DFT results

formula & symmetry & system & theory & remark & result & experiment \\
\hline
Al3PAs2 & Imm2 & at 3 GPa & DFT (PBE) & without LO-TO splitting & maximum zone-center phonon frequency (no LO-TO splitting) 430 1/cm & - \\
α-ZrSi & Pnma & - & r2SCAN meta-GGA & - & E$_{f}$ -1.0 eV/atom & formation enthalpy -37 kcal/mol (FeB type, 298 K) \\
A15 vanadium-gallium & - & - & DFT (PBE) & - & atomic volume 14 Å3/atom & - \\
LiAg$_{3}$Cl$_{4}$ & C2/m & +3% equibiaxial strain in (001), other strain components zero & PBE+D3(BJ) & doubtful: the differences between the cells may be largely numerical noise or rounding & electron effective mass 0.32 m0 & - \\
rhombohedral silver bismuth selenide & R$\bar{3}$m & - & DFT (PBE) & - & atomic volume 25 Å3/atom & volume 24.77 Å³/atom (diffraction) \\
SnGe & R3m & - & DFT (PBEsol) & - & cell length a 4.312 Å; cell parameter along the c axis 53.68 Å; volumetric mass density 5.514 g/cm³; mean nearest-neighbour distance 2.604 Å; shortest interatomic distance involving Sn 2.645 Å & - \\
rutile TiO2 & P42/mnm & +1% biaxial strain in the (001) plane & DFT (PBEsol) & - & calculated band gap E$_{g}$ 1.9 eV & unstrained TiO2 (rutile, P42/mnm): band gap 3.0 eV \\
Mg3Ti2O7 & Cmc21 & - & mBJ & - & direction-averaged hole mass m$_{h}$ (harmonic mean) 1.317 m0 & - \\
SnPtS$_{4}$ & - & nanosheet, +1% uniaxial strain along the shortest lattice vector & GLLB-SC & - & electron effective mass 0.55 m0 & - \\
In$_{2}$GaAlP$_{4}$ & I$\bar{4}$ & ε$_{biax}$ = +1% in the (100) plane & PBE0@PBE & - & calculated lowest direct bandgap 2.813 eV & - \\
MoAg & Cmmm & -2% biaxial strain in the (100) plane & DFT (PBE) & - & lowest zone-center optical phonon frequency (negative if imaginary) 100.1 1/cm & - \\
rock salt yttrium monosulfide & - & - & DFT (PBE) & - & bulk modulus B 94 GPa & bulk modulus 96.9 GPa (single crystal, sound velocity at 30 MHz) \\
Pd$_{2}$GeSi & P2$_{1}$ & ε$_{biax}$ = +1.5% in the (100) plane & DFT (PBE) & - & electronic density of states near the Fermi level (within about 0.2 eV) 0.282 states/eV per atom & - \\
GeSi2O6 & C222 & +1.5% uniaxial strain along [001] & DFT-LDA & - & cell length a 5.082 Å; lattice constant b 8.914 Å; cell parameter along the c axis 5.731 Å; volumetric mass density 2.875 g/cm³; mean nearest-neighbour distance 1.623 Å; shortest O–neighbor distance in the first coordination shell 1.607 Å & - \\
HfTiSiGe & Pm & - & DFT (PBEsol) & - & electronic density of states near the Fermi level (within about 0.2 eV) 0.334 states/eV per atom & - \\
MoWSe4 & P-6m2 & - & rVV10 & - & elastic stiffness constant C$_{33}$ 55.53 GPa; elastic stiffness constant C$_{44}$ 14.12 GPa; Poisson's ratio (Hill) 0.236 & - \\
Pb$_{3}$HgTe$_{4}$ & R$\bar{3}$m & - & PET-OMat-S (machine-learned potential) & - & atomic volume 34 Å3/atom & - \\
InAlP$_{2}$ & P$\bar{4}$m2 & - & DFT (PBEsol) & - & cell length a 4.008 Å; cell parameter along the c axis 5.662 Å; volumetric mass density 3.721 g/cm³; mean nearest-neighbour distance 2.421 Å; shortest P–neighbor distance in the first coordination shell 2.386 Å; d$_{max}$ from P to its first coordination shell 2.525 Å & - \\
akimotoite (magnesium metasilicate) & R$\bar{3}$ & - & DFT (PBE) & - & Voigt–Reuss–Hill shear modulus 117.0 GPa; Young's modulus E in the Hill approximation 290.9 GPa; elastic stiffness constant C$_{11}$ 416.7 GPa; elastic stiffness constant C$_{12}$ 138.8 GPa; elastic stiffness constant C$_{13}$ 68.57 GPa & shear modulus 132 GPa (single crystal, Brillouin spectroscopy at room conditions), C11 472 GPa (ilmenite structure, 298 K), C12 168 GPa (ilmenite, single crystal), C13 70 GPa (ilmenite, single crystal); MgSiO3 (phase not stated): Young's modulus 90 GPa (ceramic) \\
LaLuIn2O6 & R32 & - & DFT-LDA & - & calculated band gap E$_{g}$ 2.7 eV & - \\
Rb2Pd3Se4 & Fddd & - & PET-OMAD-S (machine-learned potential) & - & atomic volume 26 Å3/atom & - \\
CsCeO2 & P4/mmm & +2% uniaxial strain along [001], other dimensions held & PET-OMat-S (machine-learned potential) & - & total energy per atom referenced to zero strain 1.159 meV per atom; applied uniaxial stress (σ > 0 for tension) 0.684 GPa & - \\
4H-silicon carbide & - & - & DFT (PBE) & - & cell length a 3.093 Å; cell parameter along the c axis 10.12 Å; volumetric mass density 3.175 g/cm³; mean nearest-neighbour distance 1.894 Å; shortest C–neighbor distance in the first coordination shell 1.892 Å; d$_{max}$ from C to its first coordination shell 1.904 Å & a = 3.08 Å (4H, may contain about 1 at% Al, X-ray diffraction), density 3.21 g/cm³ (4H) \\
Hf$_{2}$WTiO$_{8}$ & Pm & - & DFT (PBEsol) & - & E$_{f}$ -3.0 eV/atom & - \\